DFT results

formula & space group & case & functional & remark & highest-frequency Γ mode without LO–TO splitting [1/cm] & measured \\
\hline
Pb2InNbO6 & P4/mmm & - & MACE-MPA-0 (machine-learned potential) & without LO-TO splitting & 719 & - \\
AsIn3Sb2 & I-4m2 & - & PBEsol & without LO-TO splitting & 194 & - \\
bismuth oxyselenide & I4/mmm & uniaxially strained by -0.8% along [001] & PBEsol & without LO-TO splitting & 433 & - \\
BaCaO6Zr2 & Amm2 & - & rigid-ion Morse (force field) & without LO-TO splitting & 910 & - \\
CaTa2O6 & P42/mnm & - & PET-OMat-S (machine-learned potential) & without LO-TO splitting & 841 & - \\
ordered Zn0.5Hg0.5I2 & P-4m2 & ε_biax = -2.4% in the (001) plane & PET-OMat-S+D3(BJ) (machine-learned potential) & without LO-TO splitting & 205 & - \\
MoSSe & P-3m1 & -4.5% biaxial strain in the (0001) plane, other dimensions held & MACE-MPA-0+D3(BJ) (machine-learned potential) & without LO-TO splitting & 447 & MoSSe (Janus 2H-type monolayer, P3m1): highest zone-centre phonon = 441 cm⁻¹ (monolayer, 298 K, Raman) \\
ordered Ga0.875Al0.125As & P-4m2 & - & GFN1-xTB (tight binding) & without LO-TO splitting & 335 & - \\
molybdenum(IV) sulfide & - & 2D slab, +3% uniaxial strain along the shortest lattice vector, other dimensions fixed & REBO (force field) & without LO-TO splitting & 498 & - \\
lonsdaleite germanium & - & -2.4% (10-10) biaxial strain, out-of-plane dimension fixed & LDA & doubtful: the k-mesh, or the interpolation on it, may be too coarse; without LO-TO splitting & 315 & unstrained Ge (4-layer polytype, P63/mmc): highest zone-centre phonon = 299 cm⁻¹ (powder, Raman) \\
CaHf2O6Sr & Fm-3m & - & PBEsol & without LO-TO splitting & 883 & - \\
Al3Pt2 & P-3m1 & -2.4% (0001) biaxial strain, out-of-plane dimension fixed & PBEsol & without LO-TO splitting & 378 & - \\
Al2O6TiY & R32 & - & MACE-MPA-0 (machine-learned potential) & without LO-TO splitting & 768 & - \\
chromic arsenate & I-4 & fixed AlAsO4 cell & CHGNet 0.3.0 (machine-learned potential) & without LO-TO splitting & 638 & - \\
Br2Ca6ClP3 & P31m & - & PET-OMAD-S (machine-learned potential) & without LO-TO splitting & 289 & - \\
HfNbNi2 & P4/mmm & external pressure of 6 GPa & PBEsol & without LO-TO splitting & 211 & - \\
Al3PAs2 & I-4m2 & -2.25% uniaxial strain along [100], other dimensions held & PBE & without LO-TO splitting & 428 & - \\
GeSi5 & Pmma & - & SevenNet-0 (machine-learned potential) & without LO-TO splitting & 400 & - \\
InSbSe2Te & R3m & fixed BiSbSe2Te cell & PBE+D3(BJ) & without LO-TO splitting & 182 & - \\
trigonal tellurium & P3121 & ε_biax = -2% in the (0001) plane & PBE & without LO-TO splitting & 126 & unstrained Te (crystalline tellurium (helical chains), P3121): highest zone-centre phonon = 144 cm⁻¹ (Raman spectroscopy) \\
Mo3N4Nb & P2/m & - & PET-OMat-S (machine-learned potential) & without LO-TO splitting & 584 & - \\
HfZrS2Se2 & P-3m1 & +2% uniaxial strain along [1-100] & MACE-MPA-0+D3(BJ) (machine-learned potential) & without LO-TO splitting & 308 & - \\
Hf2MgO5 & Cmcm & - & SevenNet-0 (machine-learned potential) & without LO-TO splitting & 689 & - \\
wurtzite LiF & P63mc & - & PBE+D3 & without LO-TO splitting & 545 & LiF (Fm-3m): highest zone-centre phonon = 305.2 cm⁻¹ \\